First-principles data

* C2PSeTi4 (P-6m2): r2SCAN meta-GGA formation energy -1.21 eV per atom
* Al3Pd2Sc (P6/mmm): r2SCAN meta-GGA formation energy -0.81 eV per atom
* FeGa2Te4 (P-42m): r2SCAN meta-GGA (remark: not the ground state) volume 30.7 Å³ per atom
* 3R-niobium disulfide (R3m), +4.5% shear strain between [11-20] and [0001]: HSE06+D3(BJ) (remark: without LO-TO splitting) highest zone-center phonon frequency 412 cm⁻¹ [measured: unstrained NbS2 (3-layer polytype, R3m): highest zone-centre phonon 450 cm⁻¹ (Raman spectroscopy)]